We ran HSE06 on a neutral Ca-on-Mg antisite (4-fold site) in CaMg2AsSb [P3m1] (45-atom cell) and found that its calculated widest gap in the density of states around E<sub>F</sub> is 1.591 eV and its calculated energy gap between occupied and unoccupied states is 1.591 eV.

We ran GGA-PBEsol on Hf substituting for Y in MgYAg6 [C2/m] (1 in 4) and found that its N(E) within ~0.4 eV of E<sub>F</sub> is 0.367 states/eV per atom.

We ran WC on a Br-on-Te substitution (next to 4 Hg) in CdHg<sub>4</sub>Te<sub>5</sub> [#82] (20% Br) and found that its calculated energy gap between occupied and unoccupied states is 0.000 eV.

When a Co-on-Pd substitution in Au<sub>3</sub>Pd [#194] (1 in 6) is calculated with r²SCAN (remark: doubtful), the substitution energy is 0.71 eV.

When Al substituting for In in delafossite CuInO2 [R-3m] (1 in 7) is calculated with SevenNet-0 (machine-learned potential), the substitution energy is -3.30 eV.

When Cs<sub>2</sub>MgS<sub>4</sub>Sn [#121] is calculated with HSE06, the formation energy is -1.11 eV/atom.

When Sr2SnO4 (Cmce) is measured, the optical gap is 4.6 eV (roughly, at an unstated temperature, by optical absorption). We ran LDA on Sr2SnO4 [Pbam] and found that its calculated widest gap in the density of states around E<sub>F</sub> is 2.369 eV and its calculated energy gap between occupied and unoccupied states is 2.369 eV.

We ran HSE06 on Ca<sub>2</sub>MgNZn [#123] and found that its N(E) within ~0.4 eV of E<sub>F</sub> is 0.462 states/eV per atom, its Hill shear modulus is 36.13 GPa, its Young's modulus (Voigt–Reuss–Hill average) is 88.94 GPa, its highest Γ-point phonon frequency of the simulation cell is 491.6 cm⁻¹, its VRH Poisson's ratio is 0.231 and its v<sub>L</sub> (polycrystal) is 5.917 km/s.

We ran r²SCAN on a neutral vacant S site (site 3 of 4) in S<sub>4</sub>SeTeZn<sub>6</sub> [#8] (36-atom cell, from the pure elements) and found that its ΔE<sub>f</sub> is 3.87 eV.

When Si substituting for P (site 1 of 2) in Ga4NP3 [Pmm2] (1 in 12) is calculated with r²SCAN, the unit cell dimension a is 3.660 Å, the b-axis length is 7.457 Å, the cell length c is 5.219 Å, the mean distance between the dopant and its 4 nearest neighbours is 2.343 Å and the change in average atomic volume is 0.484 %.

When the (100) face of GeTeU [#139] (4.1 Å film) is calculated with HISS (remark: doubtful: it includes the strain energy of another functional's geometry), the surface formation energy is 0.77 J/m^2.

When As<sub>2</sub>PtRb<sub>2</sub> [#63] is calculated with GGA-PBEsol, the mean atomic volume is 29.9 Å^3/atom.

We ran r²SCAN on the (001) surface of monoclinic GeO2 [P21/c] (7.0 Å film) and found that its surface formation energy is 1.37 J/m^2.

Measurements on undoped AgGaSe2 (I-42d) find a band gap of 1.7 eV (optical absorption edge). When an Al-on-Ga substitution in AgGaSe<sub>2</sub> [#115] (1 in 8) is calculated with M08-SO, the calculated widest gap in the density of states around E<sub>F</sub> is 2.740 eV and the calculated energy gap between occupied and unoccupied states is 2.740 eV.

We ran AM05 on Ba3Sr5Mg [Imm2] and found that its N(E) within ~0.4 eV of E<sub>F</sub> is 1.081 states/eV per atom.

We ran MVS on a Cu-on-Ti substitution in L12 Al<sub>3</sub>Ti [#221] (1 in 8) and found that its N(E) within ~0.4 eV of E<sub>F</sub> is 0.460 states/eV per atom.

When GaN<sub>6</sub>Sc<sub>5</sub> [#123] is calculated with rSCAN (remark: doubtful: it includes the strain energy of another functional's geometry), the formation energy is -1.84 eV/atom.

When CrKTe<sub>2</sub> [#166] is calculated with vdW-DF-cx, the calculated band gap E<sub>g</sub> is 0.32 eV.

When a 2D slab of 1T-S<sub>2</sub>Ta (3 layers) is calculated with vdW-DF-cx, the N(E) within ~0.2 eV of E<sub>F</sub> is 0.545 states/eV per atom.

We ran GGA-PBEsol on a Mn-on-Mo substitution (site 2 of 3) in C<sub>2</sub>Ga<sub>2</sub>Mo<sub>3</sub>Ti [#156] (1 in 12) and found that its substitution energy is 0.13 eV.

We ran HSE06 on the (110) surface of TiNbO4 [I41md] (7.1 Å film) (remark: doubtful: it includes the strain energy of another functional's geometry) and found that its surface formation energy is 0.57 J/m^2.

When the (110) face of O<sub>6</sub>Ra<sub>2</sub>TaTl [#225] (9.0 Å film) is calculated with r²SCAN, the IP is 5.67 eV.

As measured, AlSiY (Cmcm) has a volume of 19.57 Å³/atom (diffraction). We ran GGA-PBEsol on AlSiY [#189] and found that its mean atomic volume is 19.0 Å^3/atom.

We ran GGA-PBEsol on a Sn-on-As substitution in As<sub>4</sub>Ca<sub>5</sub>P<sub>4</sub> [#12] (1 in 8) (remark: doubtful: the moment doesn't fit the electron count, so bands are partly filled on this k-mesh) and found that its calculated widest gap in the density of states around E<sub>F</sub> is 0.205 eV.

When a Pt-on-Ni substitution (next to 8 Al and 6 Ni) in Al<sub>4</sub>Ni<sub>3</sub>Ru [#123] (1 in 12) is calculated with HSE06, the substitution energy is -0.88 eV.

When the (100) face of AuNb<sub>8</sub> [#139] (4.8 Å film) is calculated with GGA-PBEsol, the N(E) within ~0.2 eV of E<sub>F</sub> is 0.895 states/eV per atom.

When the (100) face of NiO<sub>3</sub>Tl [#62] (8.0 Å film) is calculated with r²SCAN, the N(E) within ~0.2 eV of E<sub>F</sub> is 0.122 states/eV per atom, the spin polarization near E<sub>F</sub> is 97.04 % and the max. atomic spin moment m<sub>s</sub> is 0.937 Bohr magnetons.

We ran HSE06+D3(BJ) on a 2D slab of NbS<sub>6</sub>Sn<sub>2</sub> [#148] (2 layers) and found that its N(E) within ~0.2 eV of E<sub>F</sub> is 0.186 states/eV per atom.

When an Au-on-Ni substitution in O1-NiO<sub>2</sub> [#164] (1 in 9) is calculated with r2SCAN+D3(BJ), the unit cell dimension a is 2.827 Å, the cell length c is 4.326 Å, the mean distance between the dopant and its 6 nearest neighbours is 1.995 Å and the change in average atomic volume is 2.293 %.

We ran r²SCAN on the (100) face of Hg<sub>4</sub>S<sub>5</sub>Zn [#119] (4.1 Å film) and found that its electron affinity (EA) is 4.06 eV.

When the (110) face of MoNb [#221] (13.6 Å film) is calculated with r²SCAN, the work function Φ is 4.54 eV.

We ran HSE12 on the (10-10) face of F<sub>6</sub>GeK<sub>2</sub>Mn [#148] (5.2 Å film) and found that its max. atomic spin moment m<sub>s</sub> is 4.285 Bohr magnetons.